## HfCr2N (Cm, monoclinic)
DFT-LDA results
remark: doubtful: it includes the strain energy of another functional's geometry
energy per atom referenced to the Cmmm atomic arrangement: 257.1 meV/atom

## Pd2Si (P63/mmc, hexagonal), at a pressure of 5 GPa
r²SCAN results
lattice parameter along the a axis: 4.149 Å
unit-cell edge length c: 5.545 Å
density ρ: 9.680 g/cm3
mean nearest-neighbor separation: 2.519 Å
min. Pd–1NN distance: 2.395 Å
d_max from Pd to its first coordination shell: 2.772 Å
observed: Pd2Si (P-62m) at ambient pressure: density 9.59 g/cm³

## C3H3ClN2O3 (P21/m, monoclinic)
HSE12+SOC results
electron effective mass m*: 3.56 m0

## C15 UMn2
r²SCAN results
remark: doubtful
average volume per atom: 16.3 A^3/atom
observed: volume 15.31 Å³/atom (diffraction)

## Au4Cu3Li (I4/mmm, tetragonal)
r²SCAN results
K0: 131 GPa

## Hf2TaV3C4 (P-3m1, trigonal)
optB86b-vdW results
computed band gap: 0.00 eV

## Sr3V2O8 (C2, monoclinic)
HSE results
computed band gap: 5.23 eV
observed: Sr3V2O8 (R-3m): band gap 3.75 eV (powder, UV-vis diffuse reflectance)

## Rb2CdTiO4 (I-4, tetragonal)
GGA-PBEsol results
electron effective mass m*: 0.61 m0

## PbCu3O4 (Pc, monoclinic)
SevenNet-0 (machine-learned potential) results
remark: doubtful: it relaxed to a cell whose proportions differ from the given one's by over 8%
polycrystalline shear modulus in the Voigt-Reuss-Hill approximation: 12.18 GPa
polycrystalline Young's modulus (Hill): 34.97 GPa
Poisson's ratio (Hill): 0.436
polycrystalline longitudinal sound velocity: 3.868 km/s
transverse elastic wave velocity in the polycrystal: 1.306 km/s
Debye temperature derived from elastic moduli: 186.1 K

## TlPbI3 (Cmcm, orthorhombic), ε_biax = +1.2% in the (001) plane
r²SCAN results
average volume per atom: 42.9 A^3/atom
observed: unstrained TlPbI3 (Cmcm): volume 40.81 Å³/atom (diffraction)

## In2Al2BP5 (Cm, monoclinic)
SCAN+rVV10 results
remark: doubtful: it includes the strain energy of another functional's geometry
formation enthalpy: -0.36 eV/atom

## Mn6O (P-31m, trigonal), -0.75% axial strain in the [11-20] direction
PBEsol+DMFT results
max. long-lived d moment (PM state): 0.630 μB
largest instantaneous d-electron local moment: 2.176 μB
quasiparticle mass enhancement: 1.843

## ordered Cd0.5Zn0.5O (P3m1, trigonal), +0.5% axial strain in the [1-100] direction
HSE results
computed band gap: 1.29 eV

## C10H8Br2F2N2Pt (P-1), at 0.5 GPa
HSE06+D3(BJ) results
electron effective mass m*: 1.82 m0

## epsilon-Ti2N (P42/mnm), -3% uniaxial strain along [001]
AM05 results
electronic DOS in a window of about ±0.2 eV centered on the Fermi energy: 0.471 states/eV per atom
strain energy: 15.22 meV/atom
uniaxial tensile stress (negative in compression): -13.55 GPa

## KAgZnO2 (C2/m, monoclinic)
GAM results
computed minimum direct band gap: 0.155 eV